With hybrid DFT (HSE06), we obtain for PbSnS2 (Amm2) (-1% biaxial strain in the (001) plane) an electron band mass of 0.21 m0.

With DFT (PBEsol), we obtain for VAu (R-3m) a volume of 15.1 Å3/atom.

With DFT (r2SCAN), we obtain for FePd5 (R32) a DOS within ~0.2 eV of EF of 0.687 states/eV per atom, a spin polarisation in the vicinity of the Fermi level of -57.33 % and a maximum local spin moment of 3.549 Bohr magnetons.

With hybrid DFT (HSE06), we obtain for C4H14I2CoN2O6 (P21/c) a volume of 13.5 Å3/atom.

With DFT (r2SCAN), we obtain for Ge4SSe2Te (P2/m) (at 3 GPa) an a of 6.810 Å, a cell parameter along the b axis of 3.949 Å, a c lattice constant of 6.835 Å, a D_calc of 5.832 g/cm3, a mean nearest-neighbour distance of 2.756 Å and a shortest S–neighbor distance in the first coordination shell of 2.741 Å.

With DFT (r2SCAN), we obtain for Ba2HgSbBi (Cmc21) (-1.5% biaxial strain in the (001) plane) a volume of 38.8 Å3/atom.

Calculations on Ba3Al2GeSi (C2/m) with PET-OMat-S (machine-learned potential) yield a volume of 32.1 Å3/atom.

Calculations on Co2 Cu1 In2 (I4/mmm, No. 139) with DFT (PBEsol) yield a DOS within ~0.2 eV of EF of 0.874 states/eV per atom, a spin polarisation in the vicinity of the Fermi level of -63.48 % and a maximum local spin moment of 1.497 Bohr magnetons.

Calculations on C2H18CdN2O12S2 (P-1, No. 2) (at a pressure of 1 GPa) with B3LYP+SOC yield a calculated VBM–CBM gap of 6.81 eV.

With DD-r²SCANH, we obtain for Se3Te2 (Cc) (+1.2% biaxial strain in the (001) plane) a calculated VBM–CBM gap of 1.42 eV. Experimentally, Te0.4Se0.6 (alloy, P3121) has a band gap of 1.25 eV (film, transmittance and reflectance).

With AM05+SOC, we obtain for CrRh2S4 (Fd-3m) a net magnetization of 0.00 μ_B/atom.

Calculations on Cs1 K2 Pt2 Rb1 Te4 (C2, No. 5) (biaxially strained by +1% in the (010) plane) with DFT (r2SCAN) yield a strain energy of 1.472 meV per atom and an average of the two in-plane principal stresses (tension taken as positive) of 0.663 GPa.